Simulation summary

orthorhombic GaInS3 in Cmc21, No. 36, 2D sheet, 2L
functional: PBEsol+D3(BJ)
remark: doubtful
hole mass (harmonic mean over directions): 1.589 m_e

monoclinic WTa2Zr2C5 in Cm, No. 8, Ti on the Zr site (site 2 of 2), substitution level 1/6
functional: hybrid DFT (HSE06)
density of states within about 0.4 eV of the Fermi level: 0.236 states/eV per atom

monoclinic Hf4Ca3SrO12 in Pm, No. 6
functional: hybrid DFT (HSE06)
lattice constant a: 5.614 Å
lattice constant b: 8.028 Å
lattice constant c: 5.754 Å

orthorhombic PbO in P212121, No. 19, (010) face, 8.2-Å-thick slab
functional: DFT (PBEsol)
electron affinity: 2.4 eV

NiBiSe, (001) film, about 9 Å thick, with In for the outermost Bi
functional: DFT-LDA
density of states within about 0.2 eV of the Fermi level: 0.558 states/eV per atom

Ag3Cu2Al3 in P3m1, (11-20) surface, 4.3 Å film
functional: DFT (PBEsol)
surface energy: 1.2 J/m2

monoclinic AgAsO3 in C2/m, No. 12, (110) face, 12.2-Å-thick slab
functional: HISS
remark: doubtful: it includes the strain energy of another functional's geometry
surface energy: 0.6 J/m2

cubic InZnY2 in Fm-3m, No. 225, (110) face, 7.7-Å-thick slab
functional: DFT-LDA
remark: doubtful: it includes the strain energy of another functional's geometry
surface energy: 1.2 J/m2

trigonal Nb4Ta3C2N5 in P3m1, No. 156, S on the N site (site 1 of 5), 20% S doping
functional: hybrid DFT (HSE06)
density of states within about 0.4 eV of the Fermi level: 0.275 states/eV per atom

rocksalt LaS in Fm-3m, No. 225
functional: PET-OMat-S (machine-learned potential)
volume: 25 Å³/atom
expt.: volume = 25.08 Å³/atom (diffraction)

hexagonal GaPdLa in P-6m2, No. 187
functional: HLE17
density of states within about 0.4 eV of the Fermi level: 1.227 states/eV per atom

Ir3PtGe4 in Pm, Cu substituting for Ir (site 1 of 3), 1 in 12
functional: DFT (PBEsol)
density of states within about 0.4 eV of the Fermi level: 0.278 states/eV per atom

cubic FeCo2Ge in Pm-3m, No. 221
functional: MS-PBEl
remark: doubtful: it includes the strain energy of another functional's geometry
formation energy: -0.2 eV/atom
expt.: FeCo2Ge (Fm-3m): formation enthalpy = -46 kJ/mol (give or take 0.022, at 298 K, by direct synthesis calorimetry)

Heusler GaCo2V, Al on the Co site, substitution level 1/16
functional: DFT (r2SCAN)
density of states within about 0.4 eV of the Fermi level: 0.352 states/eV per atom
spin polarisation near the Fermi level: 70.22 %
net spin moment of the cell: 16 μB
largest spin moment on one atom: 1.216 μB

orthorhombic SnHgSr in Cmc21, No. 36, Zr on the Sr site, substitution level 1/8
functional: r²SCAN+SOC
density of states within about 0.4 eV of the Fermi level: 0.336 states/eV per atom

orthorhombic TiWO4 in P21212, No. 18, (100) face, 4.6-Å-thick slab
functional: DFT-LDA
electron affinity: 5.6 eV

orthorhombic HgSr2P2 in Cmc21, No. 36
functional: PET-OMAD-S (machine-learned potential)
formation energy: -0.9 eV/atom

tetragonal AgVZr in P4/nmm, No. 129, W on the vanadium site, substitution level 1/8
functional: DFT (r2SCAN)
density of states within about 0.4 eV of the Fermi level: 0.834 states/eV per atom

tetragonal Bi4Ag3PdBa2 in P-4m2, No. 115
functional: DFT (r2SCAN)
lattice constant a: 4.991 Å
lattice constant c: 11.55 Å

monoclinic Ga7P3Sb4 in Cm, No. 8
functional: DFT (r2SCAN)
lattice constant a: 7.165 Å
lattice constant b: 4.137 Å
lattice constant c: 23.78 Å

tetradymite-type Sb2SeTe2 in R-3m, No. 166, Ga on the Sb site, substitution level 1/14
functional: PET-MAD-S 1.6+D3(BJ) (machine-learned potential)
substitution energy: -0.2 eV

Ga in Cmcm, (110) surface, 15.7 Å film
functional: DFT (PBEsol)
work function: 4.0 eV
expt.: Ga (phase not stated): work function = 4.2 eV (polycrystal or average over low-index faces)

HfSeTe in Cm, neutral Hf-on-Te antisite (site 3 of 3), 27-atom cell, from the pure elements
functional: HSE06+D3(BJ)
remark: doubtful: it includes the strain energy of another functional's geometry
formation energy: 4.0 eV

monoclinic CuAg4 in C2/c, No. 15
functional: DFT-LDA
calculated band gap: 0.0 eV

InAl3PAs3 in P3m1, (11-20) surface, 4.0 Å film
functional: DFT-LDA
electron affinity: 3.8 eV

orthorhombic Pd2SrSb in Pnma, No. 62
functional: DFT (PBEsol)
volume: 22 Å³/atom

monoclinic TiGeO4 in C2/m, No. 12, (100) face, 9.3-Å-thick slab
functional: HSE12s
ionization potential: 7.5 eV

trigonal Zn6S5Se in P31m, No. 157, neutral Zn-site vacancy (site 2 of 3), 36-atom host supercell
functional: DD-r²SCANH
calculated widest gap near the Fermi level: 2.723 eV
calculated gap between filled and empty levels: 0.000 eV
net spin moment of the cell: 2 μB
largest spin moment on one atom: 0.452 μB

AgCu5P in P4/mmm, Te substituting for P, 1 in 4
functional: r²SCAN+D3(BJ)-ATM
density of states within about 0.4 eV of the Fermi level: 0.319 states/eV per atom

orthorhombic Zn3Pt3PdMn in Pmmm, No. 47
functional: DFT (PBEsol)
volume: 14 Å³/atom

monoclinic In3Y5 in C2/c, No. 15, Hf on the Y site (6-fold site), substitution level 1/20
functional: hybrid DFT (HSE06)
remark: doubtful: the average over energy may be far from the value at the Fermi level itself, and can even change the other way
density of states within about 0.4 eV of the Fermi level: 0.617 states/eV per atom

orthorhombic LiKBr2 in Cmcm, No. 63, (010) face, 14.5-Å-thick slab
functional: PET-MAD-S 1.6 (machine-learned potential)
surface energy: 0.2 J/m2